* KRb3Ni2O4 [Amm2], -1.2% biaxial strain in the (001) plane: DFT-HSE06 calculated band gap 3.78 eV
* O₆SnSr₂Zr [Fm3̄m, #225]: DFT-r2SCAN calculated smallest direct gap 5.040 eV
* hexagonal BiK₃ [P6₃/mmc, #194]: DFT-PBEsol formation energy -0.29 eV per atom; vs experimental value: formation enthalpy -226.5 kJ/mol
* CW [Fm3̄m, #225]: r²SCAN+D3(BJ)-ATM+SOC (remark: without LO-TO splitting) highest zone-center phonon 389 cm⁻¹
* HgMn₂Ni₄Si [R3̄m, #166]: MS2 calculated band gap 0.00 eV
* Bi₄SeTe₅ [R3̄m, #166]: MACE-MPA-0 (machine-learned potential) (remark: doubtful: it includes the strain energy of another functional's geometry) formation energy -0.30 eV per atom
* TiAl3-type Ga₃Ta, +2% equibiaxial strain in (001): DFT-PBEsol volume 16.0 Å³ per atom; vs experimental value: unstrained Ga3Ta (I4/mmm): volume 16.05 Å³/atom (diffraction)
* O₆Pb₂SnTi [P4/mmm, #123]: DFT-PBEsol (remark: doubtful: it includes the strain energy of another functional's geometry) formation energy -1.88 eV per atom
* BaO₆SrZr₂ [P4/mmm, #123], +1.6% axial strain in the [100] direction: DFT-PBEsol (remark: doubtful: the result may have an error that comes from the set-up or the analysis) electron effective mass 0.49 electron masses
* Ta2N2PI [Pc]: PET-OMAD-S (machine-learned potential) formation energy -0.63 eV per atom
* alpha-NaFeO2-type BiKS₂, in the TlBiS₂ lattice: GLLB-SC calculated band gap 2.85 eV; vs experimental value: BiKS2 (R-3m): optical gap 1.55 eV (at room temperature, by diffuse reflectance, on a powder)
* CuO [P63/mmc], +3% biaxial strain in the (0001) plane: PBE+D3(BJ) lattice constant a 3.301 Å, density 5.193 g/cm³, mean distance to the nearest neighbour 1.907 Å, shortest distance from O to its first shell of neighbours 1.906 Å, longest distance from O to its first shell of neighbours 1.908 Å, strain normal to the (0001) plane -4.854 %; vs experimental value: unstrained CuO (tenorite, C2/c): density 6.509 g/cm³ (299 K, X-ray density)
* CoPd [Cmmm, #65], +1% axial strain in the [001] direction: DFT-PBEsol magnetic moment 1.08 μB per atom; vs experimental value: unstrained CoPd (Fm-3m): saturation moment per atom 1.16 μB (extrapolated to 0 K and infinite field, magnetic induction)
* hexagonal perovskite Cl₃NiRb: DFT-PBEsol (remark: without LO-TO splitting) highest zone-center phonon 293 cm⁻¹
* Fe₃Ni₅Pt₄ [Pmmm, #47], +2.4% axial strain in the [001] direction: DFT (LDA) magnetic moment 1.12 μB per atom
* SSeSn [P2/m, #10], uniaxial strain ∥ [001]: +3%, transverse dimensions constant: B3PW91 calculated band gap 1.68 eV; vs experimental value: SSeSn (alloy, P-3m1): band gap 1.59 eV (nanostructure, diffuse reflectance)
* AsIn₄P₃ [Cc, #9]: PET-OMAD-S (machine-learned potential) volume 26.1 Å³ per atom
* Sr2ZrPbO6 [Fm-3m]: DFT-PBEsol electron effective mass 0.38 electron masses
* CO₈Si₃ [C2, #5]: PBE+D3 volume 11.5 Å³ per atom
* CuMnSb [I4̄m2, #119]: WC density of states within about 0.4 eV of the Fermi level 0.357 states/eV per atom, largest spin moment on one atom 3.926 μB; vs experimental value: CuMnSb (F-43m): ordered moment 3.8 μB (single crystal, for Mn, single-crystal neutron diffraction at low temperature)
* TiIrCo2 [P4/mmm], -0.5% biaxial strain in the (110) plane: DFT-r2SCAN volume 12.2 Å³ per atom
* GeMg₂O₆Si [R3, #146]: PBE+D3(BJ) calculated band gap 4.70 eV
* AlGaIn₂O₆ [R3, #146], (0001) biaxial strain, ε∥ = -3%, ε⊥ = 0: PBE+D3 electron effective mass 0.24 electron masses
* GeSi₇ [P4̄3m, #215], -1% axial strain in the [111] direction: HSE06@PBE calculated band gap 0.88 eV
* AlInO₃ [R3c, #161]: DFT-PBEsol (remark: without LO-TO splitting) highest zone-center phonon 668 cm⁻¹
* Co₄O₇Zn [C2/c, #15]: PBE+U lattice constant a 12.81 Å, lattice constant b 9.012 Å, lattice constant c 5.442 Å, β of the conventional cell 107.0 °
* Ge₂O₆TiZr [Amm2, #38]: DFT-PBE hole mass (harmonic mean over directions) 0.843 m_e
* InNaO [P4/mmm, #123], -1% equibiaxial strain in (001): DFT-PBEsol lattice constant a 3.313 Å, lattice constant c 4.454 Å, density 5.224 g/cm³, mean distance to the nearest neighbour 2.265 Å, shortest distance from Na to its first shell of neighbours 2.343 Å, longest distance from Na to its first shell of neighbours 2.343 Å
* GeSn [Imm2, #44], +2% equibiaxial strain in (010): PET-OMAD-S (machine-learned potential) energy relative to the unstrained cell 6.120 meV/atom, mean in-plane stress, positive in tension 1.709 GPa
* MoO₆Sr₂W [Fm3̄m, #225]: DFT-r2SCAN (remark: doubtful) spin polarisation near the Fermi level -49.52 %
* NbSnS3Se [P3m1]: r²SCAN+rVV10 (remark: doubtful: it includes the strain energy of another functional's geometry) formation energy -0.80 eV per atom
* 3R-AlCuO₂, +2.4% equibiaxial strain in (0001): DFT-PBE lowest optical phonon at the zone centre (negative if imaginary) 151.8 cm⁻¹, mean electronic relative permittivity 5.370, long-wavelength refractive index (mean over directions) 2.317, birefringence (extraordinary less ordinary index) -0.289; vs experimental value: unstrained AlCuO2 (R-3m): electronic permittivity 3.6 (single crystal, along c, refractive index from interference fringes)